Computed values

SnCdSSe (R3m, No. 160); HSE06@PBE; calculated minimum vertical band gap 1.675 eV
SnSiO4 (C2, No. 5), at 3 GPa; PBE0@PBE; calculated minimum vertical band gap 5.398 eV
Sn3GeSe8 (P2/m), +1% uniaxial strain along [100]; HSE06@PBE (remark: doubtful: the step to a band edge, which was taken from another method's bands, may not hold here); calculated minimum vertical band gap 0.887 eV
zinc-blende carborundum; GW (G0W0@PBE); calculated minimum vertical band gap 5.592 eV; vs lab value: smallest direct gap 6.0 eV (3C, 298 K)
HfSi3C4 (P3m1, No. 156); GFN1-xTB (tight binding); calculated minimum vertical band gap 1.386 eV
BaSrHf2O6 (P4/mmm, No. 123), +1.5% biaxial strain in the (001) plane; DFT (LDA); calculated minimum vertical band gap 3.645 eV
Al3InP4 (P-43m, No. 215), +0.5% biaxial strain in the (001) plane; HSE06@PBE; calculated minimum vertical band gap 2.355 eV
2H-CuGaO2 (P63/mmc); HSE06+D3(BJ); calculated minimum vertical band gap 3.525 eV; vs lab value: CuGaO2 (Pna21): optical gap 1.47 eV (at an unstated temperature, by diffuse reflectance, on a powder)